Simulation summary

[PBE+D3] dysprosium sesquioxide (Dy2O3) (space group Ia-3): a-axis length = 10.606 Å [observed: a = 10.665 Å (X-ray powder diffraction)]